PET-OMAD-S (machine-learned potential) gives ZrAgZnC2 (space group I-4m2) a V/N of 18.3 Å³/atom. r²SCAN predicts that Lu2Se3 (space group Immm, no. 71) has a V/N of 27.3 Å³/atom. r²SCAN gives rock-salt NbC (space group Fm-3m) a V/N of 11.3 Å³/atom. Experiment gives it a volume of 11.16 Å³/atom (diffraction). PBE+D3(BJ) gives WTe2 (space group Pmn21) a V/N of 24.5 Å³/atom. r²SCAN predicts that inverse perovskite Ba3PbO (space group Pm-3m) has a V/N of 33.8 Å³/atom. Measurements on Ba3PbO (Pm-3m) find a volume of 32.54 Å³/atom (diffraction). GGA-PBE gives Na2TaNbO6 (space group P4/m, no. 83) a V/N of 12.2 Å³/atom. PBE+D3(BJ) predicts that zinc-blende CdSe has a V/N of 29.0 Å³/atom. Measurements on CdSe (P63mc) find a volume of 28.05 Å³/atom (diffraction). PET-OMAD-S (machine-learned potential) predicts that PtCu2 (space group P21/m, no. 11) has a V/N of 12.7 Å³/atom. PET-OMat-S (machine-learned potential) gives Ti4Mn2BeOs (space group P4/mmm, no. 123) a V/N of 13.6 Å³/atom. GGA-PBE predicts that BaPbTi2O6 (space group I4mm, no. 107) has a V/N of 14.2 Å³/atom. SCAN gives Au (space group Fm-3m) a V/N of 17.1 Å³/atom. In experiments on it, the volume is 16.96 Å³/atom (diffraction). PET-OMat-S (machine-learned potential) gives CdZnO2 (space group R3m) a V/N of 14.6 Å³/atom. Stillinger-Weber (force field) gives ordered HgSe0.25S0.75 (space group P-43m, no. 215) a V/N of 25.8 Å³/atom. rev-vdW-DF2 predicts that ordered Mo0.75W0.25S3 (space group P4, no. 75) has a V/N of 23.8 Å³/atom. MACE-MPA-0 (machine-learned potential) predicts that CoCuAl4 (space group P4/mmm) has a V/N of 15.5 Å³/atom. GGA-PBEsol gives ordered Ta0.5Nb0.5Te4 (space group P422, no. 89) a V/N of 28.4 Å³/atom.